Within r2SCAN+U, MnRe2O8 (space group Cm) is found to have a computed least direct gap of 2.91 eV.
Ta2Se (space group #129) was studied in optB86b-vdW, where its magnetic moment equals 0.00 μB per atom.
Sc2ZrCl4 (space group #12) was studied in r²SCAN, where its magnetic moment equals 0.00 μB per atom.
Within PBE, Nb5C3Te4 (space group #164) is found to have a computed band gap of 0.00 eV.
Within r²SCAN, Zr6RhSb2 (space group #189) is found to have a formation energy of -0.74 eV per atom.
Within HSE06, Ho5O5Br3Cl2 (space group #12) (remark: 4f levels left out) is found to have a computed band gap of 5.22 eV.
Ti3PtB4 (space group P-6m2) was studied in PBE, where its volume equals 10.5 Å³ per atom.
Within r2SCAN+U, Li5Fe3O8 (space group #22) (remark: the magnetic order is undecided) is found to have a magnetic moment of 0.31 μB per atom.
Within PBE, sodium peroxide (space group #189) is found to have a shear modulus of 29.2 GPa and a Young's modulus of 73 GPa.
Within r²SCAN, Nb4O5 (space group #65) is found to have a bulk modulus of 229 GPa.
KPH2 (space group #11) was studied in derived from G0W0 with the Bethe-Salpeter equation (from r2SCAN), where its computed mismatch between the optical gap and 3.1 eV equals 0.35 eV.
Na2Si5B50O18 (space group #1) was studied in r2SCAN+rVV10, where its volume equals 8.5 Å³ per atom.
La3Yb3Sb4 (space group P4/nmm) was studied in r²SCAN, where its largest atomic moment equals 0.11 μB, its magnetisation equals 0.00 T, its size of the spin polarisation at Fermi level equals 43 % and its lead of parallel spins over the best other order equals 4.1 meV per magnetic atom.
Within r²SCAN, Cu2TeS3 (space group #9) is found to have a magnetic moment of 0.00 μB per atom.
zircon-type europium(III) arsenate (transition: Curie) was studied in the spins' linear response (PBE+U, then mean field), where its Curie-Weiss temperature by linear response equals 0.0 K.
Within r²SCAN, Cs2KOsO6 (space group #1) is found to have a volume of 24.3 Å³ per atom.
Re2Ni3Si (space group #194) was studied in r²SCAN, where its density equals 13.79 g/cm³, its energy above competing phases equals 60 meV/atom, its cohesive energy equals 5.88 eV/atom and its states at Fermi level equals 0.70 per eV per atom.
gadolinium mononitride (space group #225) was studied in PBE, where its largest atomic moment equals 6.86 μB, its magnetisation equals 2.64 T, its size of the spin polarisation at Fermi level equals 100 % and its lead of parallel spins over the best other order equals 4 meV per magnetic atom. Measurements on it find a saturation moment per atom of 3.5 μB. Measurements on GdN (Fm-3m) find an ordered moment of 7 μB (film, 79.4 nm, for Gd, SQUID saturation magnetisation).
Within r²SCAN, SmFeN2 (space group #63) (remark: 4f levels left out) is found to have a computed least direct gap of 0.66 eV.
CsPaO3 (space group #194) was studied in r²SCAN, where its magnetic moment equals 0.00 μB per atom.
Within HSE06, AgBiOS (space group #31) is found to have a computed least direct gap of 1.85 eV, a density of 8.31 g/cm³ and an energy above competing phases of 13 meV/atom.
Within r2SCAN+U, Ni9Fe4O15 (space group #143) is found to have a largest atomic moment of 3.93 μB, a magnetisation of 0.00 T and a lead of parallel spins over the best other order of -119.2 meV per magnetic atom.
Within HSEsol, Rb2P2S6 (space group #71) is found to have a formation energy of -0.77 eV per atom.
Within r²SCAN, FeNi2Pt (space group #123) is found to have a volume of 12.3 Å³ per atom.